Formula; Space group; System; Theory; Remark; Result; experiment
Fe3NiCr8O16; P1; -; PBE+U; -; maximum site-projected spin moment 3.700 μB; -
half-Heusler TiPtGe; -; -; AM05; -; theoretical direct band gap 1.798 eV; -
Ag2PbGeO4; P-3m1; at 4 GPa; r²SCAN+rVV10; -; average DOS within approximately ±0.2 eV of the Fermi level 0.341 states/eV per atom; -
Cs4NBr; P-43m; -; revPBE; -; "stiffness matrix element C11 5.47 GPa; stiffness matrix element C12 5.55 GPa; stiffness matrix element C44 -19.42 GPa"; -
InSc2GaN4; I-4m2; +1.5% shear deformation between [100] and [001]; PBE; -; electron effective mass 0.27 m0; -
β-quartz GeO2; P6222; -; r2SCAN; -; volume 16.4 Å³/atom; GeO2 (P42/mnm): volume = 9.20 Å³/atom (diffraction)
Lu2GaBiO6; P-6m2; -; MACE-MPA-0+D3(BJ) (machine-learned potential); -; lowest optical phonon frequency at Γ (imaginary shown as negative) -177.1 cm^-1; -
MgZrN2; R-3m; -; WC; -; volume 11.5 Å³/atom; -
ScAlO3 perovskite; Pnma; uniaxial ε_[001] = +3%, ε⊥ = 0; PBEsol; doubtful: the differences between the cells may be largely numerical noise or rounding; mh* (harmonic average over directions) 1.074 m0; -
CrOBr; -; sheet; PBEsol; -; electron effective mass 0.85 m0; -
Sr2BN2Cl; R-3m; fixed Sr2BN2Br cell; PBEsol; without LO-TO splitting; highest optical phonon frequency at Γ 1715 cm^-1; -
H2ZnSO5; P-1; biaxial ε∥ = -2.4%, (100) plane; r2SCAN; -; volume 9.4 Å³/atom; unstrained H2ZnSO5 (C2/c): volume = 9.83 Å³/atom (diffraction)